Computed values

| formula | space group | system | theory | remark | result | expt. |
|---|---|---|---|---|---|---|
| B4CO4 | No. 82 | - | GGA-PBEsol | - | B0 258 GPa | - |
| Ti6Ga2C | No. 225 | - | r²SCAN | doubtful | E_form -0.53 eV atom⁻¹ | - |
| Lu3Sc3TaO12 | No. 146 | - | r²SCAN | - | mass per unit volume 7.494 g/cm³; mean NN distance 2.053 Å; a 9.431 Å; c 8.912 Å; average distance d_avg from Sc to the 6 nearest atoms 2.152 Å; average distance d_avg from Lu to the 6 nearest atoms 2.215 Å | - |
| Te4Sb3AsBr4 | Cm | - | DFT-LDA | - | E_form -0.44 eV atom⁻¹ | - |
| NiAs-type NiTe | No. 194 | - | PBEsol+DMFT | - | largest persistent d-electron local moment in the paramagnet 0.107 μB; highest instantaneous on-site magnetic moment of the d electrons 0.985 μB; m*/m_band 1.373 | - |
| Ba2AuP | No. 225 | - | HSE | - | calculated energy gap 1.05 eV | - |
| Sc2ZnSnO6 | R3 | - | TASK | - | orientationally averaged effective hole mass (harmonic average) 2.111 m₀ | - |
| CoAl3 | No. 63 | - | SevenNet-0 (machine-learned potential) | - | softest optical mode frequency at q = 0 (negative if unstable) 100.6 1/cm | - |
| Heusler ScPd2In | No. 225 | - | GGA-PBEsol | - | cell volume per atom 17.0 A^3/atom | - |
| Zr3NbC2N2 | No. 187 | - | r²SCAN | - | cell volume per atom 12.1 A^3/atom | - |
| WCo3Al2 | No. 123 | - | GGA-PBEsol | - | elastic constant C33 343.6 GPa; elastic constant C44 176.9 GPa; Poisson's ratio (Voigt–Reuss–Hill average) 0.243; longitudinal sound velocity vl (polycrystalline) 6.547 km s⁻¹; polycrystalline shear wave velocity 3.815 km s⁻¹; θD from the mean sound velocity 555.2 K | - |
| Cs4H4SeS3 | No. 8 | - | r²SCAN | - | mean nearest-neighbour distance of S 1.344 Å; mean nearest-neighbour distance of Se 1.468 Å | - |
| Ti2MoCu | No. 225 | - | DFT-LDA | - | softest optical mode frequency at q = 0 (negative if unstable) 188.9 1/cm | - |
| IrGaS | No. 31 | - | MACE-MPA-0 (machine-learned potential) | - | B0 95 GPa | - |
| MgZnO2 | No. 160 | at 2.5 GPa | DD-RSH-CAM | - | calculated energy gap 5.10 eV | MgZnO2 (alloy, P63mc): band gap = 4.5 eV (film) |
| In3GaAlP5 | No. 8 | - | r²SCAN+D3(BJ)-ATM | - | effective mass of electrons 0.12 m₀ | - |